With r2SCAN0, we obtain for VMoO5 (P4/n) an average volume per atom of 13.3 Å³ per atom. Experimentally, it has a volume of 13.30 Å³/atom (diffraction).